First-principles data

CsCl-type ScAl, Zr-for-Sc substitution (ZrSc), substitution level 1/16 by PET-MAD-S 1.6 (machine-learned potential) → substitution energy 0.25 eV
Sb2Se3 (Pnma), two-dimensional crystal, 2L by PBE+D3(BJ) → ionization potential 4.96 eV [measured: Sb2Se3 (orthorhombic, Pbnm setting, Pnma): ionisation energy 5.13 eV ((100) face, XPS valence band edge and secondary electron cut-off)]
MgGeN2 (P3m1), (11-20) surface, 9.6 Å film by PBEsol → calculated smallest direct gap 0.775 eV [measured: MgGeN2 (Pna21): band gap 4.28 eV (film, optical transmittance)]
ordered GaAs0.4Sb0.6, (100) surface slab, ~8 Å thick ({110} of the parent cubic lattice), outermost As replaced by N by PBEsol → electron affinity 3.99 eV
TaW3 (R-3m), (0001) face, slab thickness = 5.6 Å by r2SCAN → calculated band gap 0.00 eV
Ti2CS (P63/mmc), neutral Ti vacancy (VTi), 32 atoms per supercell, pure elements as reference by r2SCAN → defect formation energy 4.58 eV
gray antimony (Sb), Ge on a lattice site (GeSb), substitution level 1/32 by r2SCAN → substitution energy 0.27 eV
Ta2VC3 (Immm), (001) face, slab thickness = 9.2 Å by PBEsol → surface energy 3.81 J/m²
MgV2O6 (C2/m), neutral vanadium vacancy (Vac(V)), 27-atom simulation cell by PBEsol+U → net spin moment of the cell 1 μB, largest spin moment on one atom 0.571 μB
PtNi3Si4 (Pm), neutral antisite Si on the Ni sublattice (SiNi) (site 3 of 3), 32-atom simulation cell by PBEsol → density of states within about 0.4 eV of the Fermi level 0.319 states/eV per atom
Ca2AuAs (Immm), neutral antisite Au on the Ca sublattice (AuCa), -3% biaxial epitaxial strain on (110) (ordered-phase indexing), 32-atom simulation cell by PBEsol → calculated gap between filled and empty levels 0.000 eV
Li6AsPO8 (Pm) by PBE → volume 10.4 Å³ per atom
WC-type NbN by LDA (remark: doubtful) → density of states within about 0.4 eV of the Fermi level 0.131 states/eV per atom
ordered Ga0.5Al0.5As (Pmn21), (100) face, slab thickness = 6.1 Å by LDA (remark: doubtful: it includes the strain energy of another functional's geometry) → surface energy 0.90 J/m²
TiCl3, two-dimensional crystal by PBE → lattice constant a 6.097 Å, height between the outermost atoms 2.819 Å
Ta2RuCo (P4/mmm), (110) face, slab thickness = 8.5 Å by PBEsol → surface energy 2.41 J/m²